Within r²SCAN, ScLuSi$_{2}$O$_{7}$ in No. 15 (ordered, space group C2, 33% unlike pairs) is found to have a mean atomic volume of 12 Å3/atom. PbPtAs2 in R3m (at 4 GPa) was studied in PET-OMat-S (machine-learned potential), where its mean atomic volume equals 26 Å3/atom. Within SevenNet-0 (machine-learned potential), CrNaTeS$_{4}$ in No. 10 (-3% uniaxial deformation along [010]) is found to have a mean atomic volume of 23 Å3/atom. VInSr$_{2}$O$_{6}$ in No. 225 was studied in PBE+D2, where its mean atomic volume equals 13 Å3/atom. Within optB88-vdW, 4H-tin disulfide in No. 186 is found to have a mean atomic volume of 23 Å3/atom. Within GGA-PBE, Ho2FeC4 in Ibam is found to have a mean atomic volume of 13 Å3/atom. AuInSe2 in I4/mcm was studied in r²SCAN, where its mean atomic volume equals 24 Å3/atom. Within GGA-PBEsol, SnZnHgSe$_{2}$S$_{2}$ in No. 5 is found to have a mean atomic volume of 25 Å3/atom. Within MACE-MPA-0 (machine-learned potential), manganese orthotellurate in No. 148 (+1% uniaxial deformation along [11$\bar{2}$0]) is found to have a mean atomic volume of 13 Å3/atom. Measurements on unstrained Mn3TeO6 (R-3) find a volume of 12.11 Å³/atom (293 K, diffraction). Within GGA-PBE, NbPO5 in P4/nmm (-2% biaxial strain in the (001) plane) is found to have a mean atomic volume of 12 Å3/atom. When unstrained NbPO5 (P4/n) is measured, the volume is 11.97 Å³/atom (298 K, diffraction). LuRbSe$_{2}$ in No. 166 (-1.5% uniaxial deformation along [0001]) was studied in GGA-PBE, where its mean atomic volume equals 30 Å3/atom. When unstrained LuRbSe2 (R-3m) is measured, the volume is 29.06 Å³/atom (153 K, diffraction). Within LDA, ordered Al$_{0.25}$Ga$_{0.75}$As in No. 9 is found to have a mean atomic volume of 22 Å3/atom. Within PBE+D3(BJ), Cu2CdSnTe4 in I-42m is found to have a mean atomic volume of 30 Å3/atom. CuCo in No. 166 was studied in MEAM (force field), where its mean atomic volume equals 12 Å3/atom. Within GGA-PBEsol, Y3In2Al3N8 in Cm is found to have a mean atomic volume of 12 Å3/atom. Ni$_{2}$PtPdCo$_{2}$ in No. 156 (+1.6% uniaxial deformation along [0001]) was studied in EAM (force field), where its mean atomic volume equals 12 Å3/atom. Within GFN1-xTB (tight binding), hexagonal-diamond Ge in P63/mmc is found to have a mean atomic volume of 24 Å3/atom. Experiment gives Ge (Fd-3m) a volume of 22.63 Å³/atom (diffraction). Within PET-MAD-S 1.6 (machine-learned potential), InHgPt in No. 156 (ordered, space group P3m1, 67% unlike pairs) is found to have a mean atomic volume of 22 Å3/atom. ordered Hf$_{0.25}$Zr$_{0.75}$O$_{2}$ in No. 47 was studied in MACE-MPA-0 (machine-learned potential), where its mean atomic volume equals 13 Å3/atom. zinc germanium nitride in No. 160 (under biaxial strain of -1.6% in the (0001) plane) was studied in GGA-PBEsol, where its mean atomic volume equals 11 Å3/atom. When unstrained ZnGeN2 (Pna21) is measured, the volume is 11.40 Å³/atom (diffraction). ordered InSe$_{0.5}$S$_{0.5}$ in No. 187 was studied in PET-OMat-S+D3(BJ) (machine-learned potential), where its mean atomic volume equals 28 Å3/atom. ordered AgCl$_{0.25}$I$_{0.75}$ in No. 8 (at 0.5 GPa) was studied in GFN1-xTB (tight binding), where its mean atomic volume equals 34 Å3/atom. Within GGA-PBEsol, rock-salt LaSe in Fm-3m is found to have a mean atomic volume of 27 Å3/atom. Experiment gives it a volume of 27.82 Å³/atom (diffraction). Within r²SCAN, ordered AlP$_{0.5}$Sb$_{0.5}$ in No. 160 (at 2 GPa) is found to have a mean atomic volume of 24 Å3/atom.